Computed values

Compound	Symmetry	System	expt.	Functional	Cell volume per atom [Å3/atom]
orthorhombic ordered PbSe1.5S0.5	Fmm2, no. 42	-	-	PBEsol	25.4
AgIn2AsS2	I-4m2	at 4 GPa	-	r²SCAN+rVV10	24.1
calcio-olivine (Ca2SiO4)	-	-	volume 13.81 Å³/atom (diffraction)	PBEsol	13.6
monoclinic ordered Mg0.5Cd0.5S0.25Te0.75	Cm, no. 8	-	-	r2SCAN	31.6
tetragonal CdSnS2	P4/mmm, no. 123	-	-	r2SCAN	22.2
hexagonal Na3Sb	-	at 2 GPa	Na3Sb (P63/mmc) at ambient pressure: volume 29.48 Å³/atom (diffraction)	HSE06	26.8
orthorhombic GaB2As2Sb	Imm2, no. 44	-	-	LDA	17.6
Ga4AlN2P3	R3m	-	-	r2SCAN	16.5
orthorhombic ordered Ba0.75Sr0.25O2	Imm2, no. 44	-	-	HSE06	20.1
trigonal TiNb2RuN4	P-3m1, no. 164	-	-	r²SCAN+SOC	10.4
tetragonal LaCo2In2B	P4/mmm, no. 123	-	-	r2SCAN	17.4
orthorhombic HgO	-	-	volume 16.07 Å³/atom (diffraction)	HSE06+D3	17.2
D019 Ni3Sn	-	-	volume 12.89 Å³/atom (diffraction)	optB88-vdW	13.0
cubic MnGa	P2_13, no. 198	at 15 GPa	-	PBEsol	11.8
Sr3BiBr3	Pm-3m	-	-	PET-MAD-S 1.6 (machine-learned potential)	38.3
tetragonal ordered Hf0.25Zr0.75VGe	I4mm, no. 107	-	-	HSE12	16.5